HSE06 predicts that SrAgAs [P-6m2, hexagonal] has an elastic stiffness coefficient c<sub>33</sub> of 85.04 GPa, an elastic stiffness coefficient c<sub>44</sub> of 19.12 GPa, a ν (Hill average) of 0.263, a v<sub>L</sub> (polycrystal) of 3.947 km s⁻¹, a speed of sound (shear waves, polycrystal) of 2.239 km s⁻¹ and a Debye characteristic temperature from elastic data of 251.7 K. Experimentally, SrAgAs (P63/mmc) has a Debye temperature of 220 K (single crystal, calorimetric, low-temperature Cp/T fit with T^3 and T^5 terms). PBEsol predicts that MgSc<sub>2</sub>ZrO<sub>6</sub> [R3, rhombohedral] has an elastic stiffness coefficient c<sub>33</sub> of 239.0 GPa, an elastic stiffness coefficient c<sub>44</sub> of 78.32 GPa, a ν (Hill average) of 0.300, a v<sub>L</sub> (polycrystal) of 7.953 km s⁻¹, a speed of sound (shear waves, polycrystal) of 4.249 km s⁻¹ and a Debye characteristic temperature from elastic data of 624.9 K. r²SCAN predicts that MgCdS<sub>2</sub> [P4/mmm, tetragonal] has an elastic stiffness coefficient c<sub>33</sub> of 141.1 GPa, an elastic stiffness coefficient c<sub>44</sub> of 45.56 GPa, a ν (Hill average) of 0.264, a v<sub>L</sub> (polycrystal) of 5.715 km s⁻¹, a speed of sound (shear waves, polycrystal) of 3.234 km s⁻¹ and a Debye characteristic temperature from elastic data of 400.3 K. PBEsol gives CsPbCO<sub>3</sub>F [P-6m2, hexagonal] an elastic stiffness coefficient c<sub>33</sub> of 88.35 GPa, an elastic stiffness coefficient c<sub>44</sub> of 13.40 GPa, a ν (Hill average) of 0.352, a v<sub>L</sub> (polycrystal) of 3.550 km s⁻¹, a speed of sound (shear waves, polycrystal) of 1.698 km s⁻¹ and a Debye characteristic temperature from elastic data of 218.2 K. r²SCAN gives Mo3Rh2Ni [P-6m2] an elastic stiffness coefficient c<sub>33</sub> of 467.5 GPa, an elastic stiffness coefficient c<sub>44</sub> of 111.1 GPa, a ν (Hill average) of 0.369, a v<sub>L</sub> (polycrystal) of 5.829 km s⁻¹, a speed of sound (shear waves, polycrystal) of 2.652 km s⁻¹ and a Debye characteristic temperature from elastic data of 368.4 K. PBEsol gives CsCuSe [P63/mmc] an elastic stiffness coefficient c<sub>33</sub> of 59.32 GPa and an elastic stiffness coefficient c<sub>44</sub> of 16.60 GPa. PBEsol gives WRh<sub>3</sub> [P6<sub>3</sub>/mmc, hexagonal] an elastic stiffness coefficient c<sub>33</sub> of 584.3 GPa, an elastic stiffness coefficient c<sub>44</sub> of 140.0 GPa, a ν (Hill average) of 0.288, a v<sub>L</sub> (polycrystal) of 6.008 km s⁻¹, a speed of sound (shear waves, polycrystal) of 3.280 km s⁻¹ and a Debye characteristic temperature from elastic data of 453.4 K. PBEsol gives NaYIn<sub>2</sub>Br<sub>6</sub> [R3, rhombohedral] an elastic stiffness coefficient c<sub>33</sub> of 14.92 GPa, an elastic stiffness coefficient c<sub>44</sub> of 6.34 GPa, a ν (Hill average) of 0.370, a v<sub>L</sub> (polycrystal) of 2.314 km s⁻¹, a speed of sound (shear waves, polycrystal) of 1.052 km s⁻¹ and a Debye characteristic temperature from elastic data of 109.6 K. HSE06 predicts that Y2Pt3PdGa2 [P3m1] has an elastic stiffness coefficient c<sub>33</sub> of 185.1 GPa, an elastic stiffness coefficient c<sub>44</sub> of 44.24 GPa, a ν (Hill average) of 0.348, a v<sub>L</sub> (polycrystal) of 4.098 km s⁻¹, a speed of sound (shear waves, polycrystal) of 1.977 km s⁻¹ and a Debye characteristic temperature from elastic data of 249.4 K. r²SCAN predicts that Rh<sub>5</sub>InAl<sub>4</sub> [P4/mmm, tetragonal] has an elastic stiffness coefficient c<sub>33</sub> of 292.4 GPa, an elastic stiffness coefficient c<sub>44</sub> of 104.5 GPa, a ν (Hill average) of 0.284, a v<sub>L</sub> (polycrystal) of 6.163 km s⁻¹, a speed of sound (shear waves, polycrystal) of 3.382 km s⁻¹ and a Debye characteristic temperature from elastic data of 467.2 K. PBEsol gives lithium hexafluorostannate [P-31m, trigonal] an elastic stiffness coefficient c<sub>33</sub> of 116.3 GPa, an elastic stiffness coefficient c<sub>44</sub> of 47.15 GPa, a ν (Hill average) of 0.245, a v<sub>L</sub> (polycrystal) of 5.169 km s⁻¹, a speed of sound (shear waves, polycrystal) of 3.003 km s⁻¹ and a Debye characteristic temperature from elastic data of 449.1 K. PBEsol predicts that ZrTaC<sub>2</sub> [P-3m1, trigonal] has an elastic stiffness coefficient c<sub>33</sub> of 526.1 GPa, an elastic stiffness coefficient c<sub>44</sub> of 233.0 GPa, a ν (Hill average) of 0.210, a v<sub>L</sub> (polycrystal) of 7.336 km s⁻¹, a speed of sound (shear waves, polycrystal) of 4.447 km s⁻¹ and a Debye characteristic temperature from elastic data of 643.1 K. vdW-DF3-opt1 gives Cs<sub>2</sub>TeCl<sub>4</sub>I<sub>2</sub> [I4/m, tetragonal] an elastic stiffness coefficient c<sub>33</sub> of 18.41 GPa, an elastic stiffness coefficient c<sub>44</sub> of 9.65 GPa, a ν (Hill average) of 0.312, a v<sub>L</sub> (polycrystal) of 2.471 km s⁻¹, a speed of sound (shear waves, polycrystal) of 1.292 km s⁻¹ and a Debye characteristic temperature from elastic data of 131.9 K. rVV10 gives Hf<sub>5</sub>SSe<sub>9</sub> [P3m1, trigonal] an elastic stiffness coefficient c<sub>33</sub> of 43.19 GPa, an elastic stiffness coefficient c<sub>44</sub> of 11.02 GPa, a ν (Hill average) of 0.234 and a directionally averaged hole effective mass (harmonic mean) of 0.271 m0. PBEsol gives V<sub>3</sub>Ag<sub>2</sub> [I4/mmm, tetragonal] (in the unit cell of Ti<sub>3</sub>Ag<sub>2</sub>) an elastic stiffness coefficient c<sub>33</sub> of 76.62 GPa, an elastic stiffness coefficient c<sub>44</sub> of 39.58 GPa, a ν (Hill average) of 0.293, a v<sub>L</sub> (polycrystal) of 3.933 km s⁻¹, a speed of sound (shear waves, polycrystal) of 2.129 km s⁻¹ and a Debye characteristic temperature from elastic data of 278.1 K. HSE06 gives Zr<sub>2</sub>AlO [P6<sub>3</sub>/mmc, hexagonal] (in the unit cell of Ti<sub>2</sub>AlO) an elastic stiffness coefficient c<sub>33</sub> of 499.8 GPa, an elastic stiffness coefficient c<sub>44</sub> of 223.0 GPa, a ν (Hill average) of 0.316, a v<sub>L</sub> (polycrystal) of 8.517 km s⁻¹, a speed of sound (shear waves, polycrystal) of 4.420 km s⁻¹ and a Debye characteristic temperature from elastic data of 632.2 K.